Computed values

| crystal | space group | system | method | calculated energy band gap [eV] | experimental value |
|---|---|---|---|---|---|
| PtO | P63mc | - | r2SCAN | 0.00 | PtO (phase not stated): band gap = 1.3 eV (anodic passive film on the metal) |
| Fe5B2Si | I4/mcm | +2.4% uniaxial strain along [100], other dimensions held | r2SCAN | 0.00 | unstrained Fe5B2Si (I4/mcm): band gap = 0 eV (metallic, no gap) |
| Sr2LiAuIn4 | Amm2 | - | HSE06 | 0.00 | - |
| Au3Pd | I4/mmm | on the lattice of Au3Cu | HSE06 | 0.00 | - |
| alpha-germanium monoselenide | No. 62 | +1.5% axial strain in the [010] direction | GW (G₀W₀@r²SCAN) | 1.37 | unstrained GeSe (Pnma): band gap = 1.0 eV (single crystal, optical absorption) |
| Au2N4TeSe | P-1 | P-1 order with 100% unlike pairs | r²SCANh | 1.69 | - |
| NbPdSi | No. 62 | -1% axial strain in the [100] direction | HISS | 0.00 | - |
| LuBiC<sub>3</sub>N<sub>6</sub> | No. 146 | +2% (0001) biaxial strain | PBEsol | 2.71 | - |
| Ti5Pb3 | P63/mcm | +2.4% uniaxial strain along [0001], other dimensions held | PBEsol | 0.00 | - |
| AuAlS<sub>2</sub> | No. 84 | - | r2SCAN | 3.52 | - |
| Sr<sub>2</sub>Ca<sub>2</sub>AsBiO | No. 107 | - | HLE17 | 1.44 | - |
| C<sub>4</sub>H<sub>12</sub>I<sub>6</sub>O<sub>4</sub>Ta<sub>2</sub> | No. 2 | with the lattice vectors of C<sub>4</sub>H<sub>12</sub>Br<sub>6</sub>O<sub>4</sub>Ta<sub>2</sub> | DD-RSH-CAM | 2.95 | - |
| ZrTiIr<sub>6</sub> | No. 225 | uniaxial [001] strain of +1.6%, laterally clamped | revTPSS | 0.00 | - |
| B<sub>4</sub>N<sub>2</sub>PSb | No. 160 | - | rev-vdW-DF2 | 0.00 | - |
| PbSiC<sub>3</sub> | No. 160 | with the lattice vectors of GeSiC<sub>3</sub> | r²SCAN+rVV10 | 0.00 | - |
| NbPt3 | Pmmn | +0.5% biaxial strain in the (001) plane | r2SCAN | 0.00 | - |